Computed values

Within PBE, BaCrSeS (#11) is found to have a D$_{calc}$ of 4.62 g/cm³, an energy above the convex hull of competing phases of 87 meV per atom and a cohesive energy per atom of 4.18 eV/atom.
Within r2SCAN, ScNb3O6 (P6322) is found to have a V/N of 12 Å3/atom.
Within r2SCAN+rVV10, MnHfN2 (I41/amd) is found to have an E$_{form}$ of -1.4 eV/atom.
Within r2SCAN, CsCl-type cesium iodide is found to have a theoretical bandgap of 4.5 eV. Experimentally, it has a band gap of 6.2 eV.